## InGaAsSb (space group P3m1), Sn substituting for Sb, under +0.5% of biaxial strain in the (0001) plane (on the ordered crystal's own axes), 25% Sn
PBEsol results
D(E) averaged from about 0.4 eV below to about 0.4 eV above EF: 0.194 states/eV per atom

## TiGeO4 (space group Cmmm)
MACE-MPA-0+D3(BJ) (machine-learned potential) results
formation energy: -2.5 eV/atom

## Ga4P3As (space group Pmm2), Sn substituting for Ga (next to 4 P), 12.5% Sn
MS2 results
calculated max. energy gap near EF: 1.385 eV
calculated electronic gap between occupied and empty levels: 0.000 eV
experiment: GaP0.75As0.25 (alloy, F-43m): band gap 2.12 eV (300 K, indirect, single-crystal epitaxial film, optical measurement)

## Al2B3N5 (space group Cm, #8), C atom occupying a N lattice site (site 3 of 5), 6.67% C doping
SCAN results
calculated max. energy gap near EF: 2.558 eV
calculated electronic gap between occupied and empty levels: 0.000 eV

## NaSb3F10 (space group P63)
WC results
calculated max. energy gap near EF: 4.954 eV
calculated electronic gap between occupied and empty levels: 4.954 eV
experiment: band gap 5.0 eV

## NbWS4 (space group Cm, #8)
SevenNet-0 (machine-learned potential) results
remark: doubtful: it includes the strain energy of another functional's geometry
formation energy: -0.9 eV/atom

## PtGe2 (space group Pnnm, #58), neutral Pt interstitial, 24-atom supercell, Pt-rich conditions
PBEsol results
formation energy E_f: 1.2 eV

## MoFe2B4 (space group Immm, #71)
PBEsol results
a: 2.960 Å
b-axis length: 3.060 Å
c: 12.49 Å
theoretical density: 7.363 g/cc
average distance from each atom to its closest neighbor: 1.930 Å
separation of the closest pair of atoms: 1.778 Å
experiment: a = 2.984, b = 3.128, c = 12.7 Å (diffraction, on the paper's own axes)

## Bi3V3N8 (space group Pm), neutral V interstitial, 28-atom cell, from the pure elements
SCAN results
remark: doubtful: it includes the strain energy of another functional's geometry
formation energy E_f: -2.4 eV

## HfTiS4 (space group P2/m), sheet, 2 layers
PBE+D3(BJ) results
harmonic mean of the directional hole effective masses: 0.210 m0

## In2Al5PAs6 (space group P1, #1), neutral As monovacancy (site 4 of 6), 28-atom simulation cell
PBE results
avg. 1NN radial relaxation around the defect (+ outward, − inward): -0.198 Å
largest displacement of a host atom: 1.062 Å

## Hf2ZrTiWN5 (space group Imm2, #44)
LDA results
D(E) averaged from about 0.4 eV below to about 0.4 eV above EF: 0.383 states/eV per atom

## ScIn2Al2GaN6 (space group Cm, #8)
PET-OMat-S (machine-learned potential) results
volume: 13 Å3/atom

## In2Ga4P3As3 (space group P3m1), Mg substituting for In (next to 4 As), 1 in 6
PBE results
a: 4.031 Å
c: 20.36 Å
⟨d⟩ from the doped site to its 4 NNs: 2.543 Å
relative change in mean atomic volume: -1.212 %

## CuAu2 (space group C2/c, #15)
PBEsol results
formation energy: 0.0 eV/atom

## TiSn2Se6, As atom occupying a Se lattice site (next to 3 Sn) in a sheet, on 1 of 18 sublattice sites
PBE results
ΔE_sub: 1.3 eV

## tetragonal rutile VO2, Sb atom occupying a vanadium lattice site, on 1 of 8 sublattice sites
PBEsol results
D(E) averaged from about 0.4 eV below to about 0.4 eV above EF: 0.473 states/eV per atom
spin polarisation in the vicinity of the Fermi level: 74.30 %
M_tot per cell: 7.955 μ_B
maximum site-projected spin moment: 1.258 μ_B

## TiTaAlC (space group P-3m1, #164), Si atom occupying an Al lattice site, on 1 of 8 sublattice sites
r2SCAN+SOC results
remark: doubtful: it includes the strain energy of another functional's geometry
ΔE_sub: 0.0 eV

## ordered Ga0.2Al0.8As0.6Sb0.4 (11-20) (space group R3m, #160), thickness t = 8.3 Å
LDA results
E_vac − E_VBM: 5.1 eV

## Hf3S4Se2 (space group Cm)
PBE results
harmonic mean of the directional hole effective masses: 0.286 m0

## cubic AlN (110) (space group F-43m, #216), thickness t = 14.0 Å
PBE0@PBE results
calculated band gap: 4.6 eV
experiment: bulk AlN (zincblende, F-43m): band gap 5.34 eV

## FeB (space group Cmcm, #63)
LDA results
D(E) averaged from about 0.2 eV below to about 0.2 eV above EF: 0.827 states/eV per atom
Fermi velocity averaged over the Fermi surface: 2.416 10⁵ m/s
spin polarisation in the vicinity of the Fermi level: -57.53 %
maximum site-projected spin moment: 1.093 μ_B
experiment: FeB (Pnma): ordered moment 1.1 μB (for Fe, 4 K, magnetisation)

## RhCo (space group P-6m2, #187)
PBEsol results
lowest zone-center optical phonon frequency (negative if imaginary): 162.0 cm^-1

## Na3Li3CdBr8 (space group C2/m)
PBEsol results
calculated band gap: 3.3 eV

## Ru2ZnSi (space group P4/mmm, #123)
PBE results
remark: doubtful: it includes the strain energy of another functional's geometry
formation energy: -0.3 eV/atom

## InSb3Se4Te2, sheet
PBEsol results
formation energy: -0.2 eV/atom

## VSnO4 (100) (space group Cmmm, #65), thickness t = 9.7 Å
PBEsol results
specific surface energy: 1.2 J m⁻²

## CoPd (space group Fd-3m), (001) surface, 5.6 Å film
PBE results
D(E) averaged from about 0.2 eV below to about 0.2 eV above EF: 1.429 states/eV per atom
spin polarisation in the vicinity of the Fermi level: -70.28 %
maximum site-projected spin moment: 2.056 μ_B

## ordered Ga0.5Al0.5P0.75Sb0.25 (space group R3m, #160), Te atom occupying a Sb lattice site, on 1 of 4 sublattice sites
PET-MAD-S 1.6 (machine-learned potential) results
ΔE_sub: -0.5 eV

## ScLuO3 (space group C2/m), (001) surface, 17.6 Å film
PBE results
calculated band gap: 3.8 eV

## InAlPAs (space group R3m), (11-20) surface, 4.1 Å film
PBEsol results
specific surface energy: 0.6 J m⁻²

## SnSi5Ge5C (space group Pm)
PET-MAD-S 1.6 (machine-learned potential) results
volume: 20 Å3/atom